First-principles data

TiIrO4 (space group Cmmm), (100) surface, 9.6 Å film; PBEsol; average nearest-neighbor distance: 1.919 Å; distance between the top and bottom atomic planes of the slab: 8.795 Å; separation of the closest pair of atoms: 1.848 Å
NaCu2 (space group Fd-3m, cubic), neutral vacancy on the Cu sublattice (VCu), 48-atom cell, Cu-rich; PBEsol; energy of formation: 0.82 eV
TiTaSi4 (space group C2/m, monoclinic); optB88-vdW (remark: doubtful: it includes the strain energy of another functional's geometry); ΔEf: -0.31 eV atom⁻¹
zinc blende aluminum phosphide, S at the P position (SP), 1 in 16; PW91 (remark: doubtful); total magnetization of the cell: 0.000 μB; largest on-site spin moment: 0.000 μB
MnFeCo(100) surface (space group I4mm, tetragonal), 7.0 Å film; PBEsol; surface energy σ: 2.77 J m-2
Ru (space group Fm-3m), neutral Ru interstitial, 36-atom cell; r2SCAN; max. displacement of host atoms: 1.083 Å
In2SeS (space group R3m, rhombohedral), two-dimensional crystal, 1 layer; PBE (remark: doubtful); ionisation energy: 6.30 eV
WTiO4(001) surface (space group P2_1/c, monoclinic), 5.0 Å film; PBE; average nearest-neighbor distance: 1.879 Å; distance between the top and bottom atomic planes of the slab: 4.414 Å; separation of the closest pair of atoms: 1.767 Å
In2AlGa3As6 (space group C2, monoclinic); PET-MAD-S 1.6 (machine-learned potential); V/N: 24.6 Å3/atom
WMoGe2Si2 (space group P4mm, tetragonal); SCAN; density of electronic states g(E) within roughly 0.4 eV on either side of the Fermi level: 0.162 states/eV per atom
MoSe2 (molybdenum diselenide) (space group Cm, monoclinic); PBE+D3(BJ); a-axis lattice constant: 5.688 Å; unit cell dimension b: 3.284 Å; c lattice constant: 6.605 Å; theoretical density: 7.135 g/cm3; average nearest-neighbor distance: 2.528 Å; avg. distance from Se to its 3 NNs: 2.528 Å [experiment: MoSe2 (2H, P63/mmc): density 6.98 g/cm³]
Li3Bi (lithium bismuthide) (space group P6_3/mmc, hexagonal), (0001) face, 12.8 Å film; PBE+D3(BJ); electron affinity χ: 1.99 eV
NbO2 (niobium dioxide) (space group C2/m, monoclinic), (100) face, 12.2 Å film; r2SCAN; density of electronic states g(E) within roughly 0.2 eV on either side of the Fermi level: 0.404 states/eV per atom
Cd3AuP6 (space group P-1, triclinic); PBE+D3 (remark: doubtful: it includes the strain energy of another functional's geometry); mixing enthalpy with respect to C2/m Au2P3 and C2/m Cd2P3: -43.92 meV/atom
Hf2Ti2NbC3N2 (space group Imm2, orthorhombic); r2SCAN; V/N: 11.1 Å3/atom
layered hexagonal aluminum nitride(11-20) surface, 13.2 Å film; PBEsol; computed minimum vertical band gap: 2.068 eV [experiment: AlN (F-43m): smallest direct gap 5.93 eV (film, spectroscopic ellipsometry)]
NbP (space group I41md), (100) surface, 10.0 Å film; optB88-vdW (remark: doubtful: it includes the strain energy of another functional's geometry); surface energy σ: 2.80 J m-2
TlVO3 (thallium metavanadate) (space group Pbcm, orthorhombic), (010) face, 5.5 Å film; r2SCANh; electron affinity χ: 3.72 eV
YTaGa6 (space group I4mm), (100) surface, 4.0 Å film; r2SCAN (remark: doubtful: the cells may differ in a second way, such as a distortion that only some of them made, so their differences needn't come from the stated change); workfunction: 3.85 eV
RbZn4As3 (space group P4/mmm, tetragonal), Si at the As position (SiAs) (8-fold site), 1 in 12; PBEsol (remark: doubtful); ΔE_sub: 0.53 eV
InGa2Al2As5 (space group I-4m2, tetragonal); PET-OMAD-S (machine-learned potential); bulk modulus K: 63 GPa
δ′-NbN (space group P63/mmc), (11-20) surface, 8.9 Å film; PBEsol; workfunction: 3.97 eV [experiment: NbN (phase not stated): work function 3.92 eV]
NaO4I (space group C2/c, monoclinic), N at the O position (NO), 1 in 16; LAK; computed max. energy gap near EF: 1.758 eV; computed gap between the highest occupied and lowest unoccupied levels: 1.758 eV
InGaN2(010) surface (space group Pmc2_1, orthorhombic), 11.8 Å film; HSE06@PBE; ionisation energy: 5.85 eV
In2PAs (space group P213), Te substituting for P, 25% Te; PBE; computed gap between the highest occupied and lowest unoccupied levels: 0.000 eV
CoAg (space group R-3m, rhombohedral); PBE; density of electronic states g(E) within roughly 0.2 eV on either side of the Fermi level: 1.004 states/eV per atom; mean Fermi speed: 3.517 10⁵ m/s; spin polarisation near the Fermi level: -70.59 %; largest on-site spin moment: 1.835 μB
PtCrSb2(10-10) surface (space group P-3m1, trigonal), 7.1 Å film; PBEsol; density of electronic states g(E) within roughly 0.2 eV on either side of the Fermi level: 0.484 states/eV per atom; spin polarisation near the Fermi level: 27.55 %; largest on-site spin moment: 2.947 μB
LiGaSe2 (lithium gallium selenide) (space group R3m, rhombohedral), (11-20) face, 8.1 Å film; MS2; electron affinity χ: 4.27 eV
tetragonal silver gallium sulfide, neutral vacancy on the Ag sublattice (VAg), 32-atom cell, from the pure elements; PBE; energy of formation: 1.01 eV
Zn3S2Se (space group Imm2); HSE06@PBE; computed max. energy gap near EF: 2.903 eV; computed gap between the highest occupied and lowest unoccupied levels: 2.903 eV
L21-TiNi2Al, neutral Al-on-Ni antisite defect (AlNi), 32-atom cell; PBEsol; density of electronic states g(E) within roughly 0.4 eV on either side of the Fermi level: 0.718 states/eV per atom
YSc2N3(001) surface (space group Immm, orthorhombic), 14.7 Å film; PBEsol; workfunction: 3.59 eV